Simulation summary

Nb3VSn2 (Amm2), constrained to the HfNb3Sn2 lattice by r²SCAN => density of states N(E) averaged over approximately E_F ± 0.2 eV 0.496 states/eV per atom
VAu (P4/nmm) by r²SCAN => average volume per atom 15.5 Å3/atom
MnRu2Bi (Fm-3m) by SevenNet-0 (machine-learned potential) => G_H 29.70 GPa, aggregate Young's modulus Y (VRH) 84.57 GPa, C11 221.4 GPa, C12 167.1 GPa, C44 31.51 GPa, Poisson's ratio from the Hill-averaged bulk and shear moduli 0.424
PdNiTe4 (P2/m) by r²SCAN+D3(BJ) => average volume per atom 23.4 Å3/atom
AuIn4 (Ccce) by PBEsol+D3(BJ) => computed band-gap energy 0.00 eV
CdTlF6 (P-1) by LDA (remark: without LO-TO splitting) => highest-frequency Γ mode without LO–TO splitting 453 cm-1
CoAlGe (P4/nmm) by r²SCAN+SOC => magnetic moment per atom 0.19 μ_B/atom
Al2B2P3Sb (R3m) by LDA => average volume per atom 17.2 Å3/atom
V4GeSn3 (Amm2) by GGA-PBEsol (remark: without LO-TO splitting) => highest-frequency Γ mode without LO–TO splitting 297 cm-1
TaHfMo4 (P-3m1) by GGA-PBEsol => in-plane ρλ product 7.624 10⁻¹⁶ Ω m², ρ_0 × λ (∥ c) 7.460 10⁻¹⁶ Ω m², Poisson's ratio from the Hill-averaged bulk and shear moduli 0.339, longitudinal wave speed c_L in a polycrystal 5.157 km/s, shear sound speed (polycrystalline) 2.548 km/s, Debye characteristic temperature from elastic data 335.5 K
RuTe2 (Pa-3) by r²SCAN (remark: without LO-TO splitting) => highest-frequency Γ mode without LO–TO splitting 229 cm-1; vs observed: highest zone-centre phonon = 247 cm⁻¹ (single crystal, 80 K, far-infrared reflectance peak)
4H-Ge (P63/mmc), -0.8% strain applied along the [11-20] axis by PET-OMat-S (machine-learned potential) => strain energy E_s 0.564 meV per atom, uniaxial stress (tension positive) -0.901 GPa
Ag2ZnSiO4 (I-4) by HSE => average volume per atom 13.1 Å3/atom; vs observed: Ag2ZnSiO4 (Pc): volume = 12.98 Å³/atom (diffraction)
CdMg3Se4 (Pmm2) by GGA-PBEsol => wavenumber of the lowest-lying optical phonon at the Brillouin zone centre (negative if imaginary) 45.06 cm-1, average electronic part of the relative permittivity 5.296, static refractive index n(0) averaged over directions 2.301
LiCu2VSe2S2 (P2) by HSE => average volume per atom 23.3 Å3/atom
rhombohedral KNbO3 (R3m) by r²SCAN (remark: doubtful) => average nearest-neighbor distance ⟨d_NN⟩ 2.067 Å, average Nb-site bond length (3 nearest neighbors) 1.893 Å
NaMnCl3 (R-3) by GGA-PBEsol => max. atomic spin moment m_s 4.446 μ_B
Ba2ScAsO6 (Fm-3m) by GGA-PBEsol => bulk elastic modulus 160 GPa
BaInAs (P3m1) by AK13 => harmonic mean of the directional hole effective masses 0.365 m0
KAcPb2Se4 (I4/mmm) by GGA-PBEsol => average volume per atom 30.1 Å3/atom
NaAgSe (Cmme) by HSE => computed band-gap energy 2.85 eV
HgGaAlSe4 (I-4) by GGA-PBEsol => C33 55.57 GPa, C44 29.43 GPa, highest Γ-point phonon frequency of the simulation cell 368.3 cm-1, Poisson's ratio from the Hill-averaged bulk and shear moduli 0.266, longitudinal wave speed c_L in a polycrystal 3.315 km/s, shear sound speed (polycrystalline) 1.871 km/s
Zr2InAs (R3m) by HSEsol => computed band-gap energy 0.00 eV
MgCuF4 (P21/c) by r²SCAN => E_f -2.82 eV/atom
Ba3CaSe4 (P4/mmm), -4.5% strain applied along the [110] axis by RS-DDH => computed band-gap energy 2.98 eV
ZrPdAuSn (F-43m) by GGA-PBEsol => wavenumber of the lowest-lying optical phonon at the Brillouin zone centre (negative if imaginary) 82.67 cm-1
AlB2-type ZrB2 by r²SCAN => density of states N(E) averaged over approximately E_F ± 0.4 eV 0.100 states/eV per atom, unscreened plasma energy averaged over polarisation directions 4.557 eV, free-carrier plasma energy in the ab plane 4.619 eV, ω_p ∥ c 4.429 eV, (ρλ)_avg over directions 22.73 10⁻¹⁶ Ω m², in-plane ρλ product 22.14 10⁻¹⁶ Ω m²
Sc3CoNiZn (I4/mmm) by GGA-PBEsol => average volume per atom 15.9 Å3/atom
LaYO3 (P63/mmc) by GGA-PBEsol => computed lowest direct bandgap 3.581 eV
Hf3ZrCN3 (Pm-3m) by rMS-RPBEl => density of states N(E) averaged over approximately E_F ± 0.2 eV 0.271 states/eV per atom
Zr2MoMg (P4/mmm) by r²SCAN => density of states N(E) averaged over approximately E_F ± 0.2 eV 0.895 states/eV per atom, Fermi velocity averaged over the Fermi surface 3.354 10⁵ m/s, unscreened plasma energy averaged over polarisation directions 4.097 eV, free-carrier plasma energy in the ab plane 4.216 eV, ω_p ∥ c 3.850 eV, (ρλ)_avg over directions 12.46 10⁻¹⁶ Ω m²
GeSi5C5Sn (P3m1), under biaxial strain of +1.6% in the (0001) plane by PET-MAD-S 1.6 (machine-learned potential) => strain energy E_s 6.936 meV per atom, average in-plane stress (tensile positive) 5.445 GPa